DFT results

At the MS2 level, monoclinic Cr3Se4 (space group C2/m) (+1% uniaxial strain along [010]) shows a DOS within ~0.2 eV of E$_F$ of 0.261 states/eV per atom, a spin polarization P close to the Fermi level of 77.99 %, a highest spin moment of any atom of 3.485 μ_B, an elastic strain energy of 0.618 meV per atom and a uniaxial tensile stress (negative in compression) of 1.056 GPa. Experimentally, unstrained Cr3Se4 (C2/m) has an ordered moment of 4 μB (for Cr, 4.2 K, Cr I site).
According to PBE+D3(BJ), hexagonal InTe (space group #194) (-0.8% uniaxial strain parallel to [11$\bar{2}$0]) has a mean atomic volume of 35.3 Å³/atom. In the lab, unstrained InTe (Fm-3m) shows a volume of 29.22 Å³/atom (diffraction).
At the PBE level, trigonal CoNiTe$_2$ (space group #164) (under an applied pressure of 20 GPa) shows a mean atomic volume of 15.8 Å³/atom.
At the r²SCAN level, orthorhombic Zr$_2$TiSiO$_8$ (space group #65) (-3% uniaxial strain parallel to [100]) shows a mean atomic volume of 10.7 Å³/atom.
At the PBE level, tetragonal KLaZr$_2$O$_6$ (space group #121) (-0.8% biaxial strain parallel to (001)) shows a directional harmonic mean hole mass ⟨1/m$_h$*⟩⁻¹ of 1.355 mₑ, an elastic strain energy of 1.690 meV per atom and a ⟨σ$_∥$⟩ (tension positive) of -2.178 GPa.
According to LAK, B20 AlPt (remark: doubtful) has a DOS within ~0.2 eV of E$_F$ of 0.149 states/eV per atom.
According to GFN1-xTB (tight binding), zinc-blende AlP (space group F-43m) (+1.6% biaxial strain in the (001) plane, other dimensions held) has a lowest zone-centre optic mode frequency (negative when imaginary) of 347.4 1/cm.
According to PBEsol, rutile RhO$_2$ (remark: doubtful) has an E$_{form}$ of -0.95 eV/atom. Measurements on it find a formation enthalpy of -245 kJ/mol (extrapolated from measurements at 850 to 1,050 K, at 298 K, from a solid-state electrochemical cell's emf).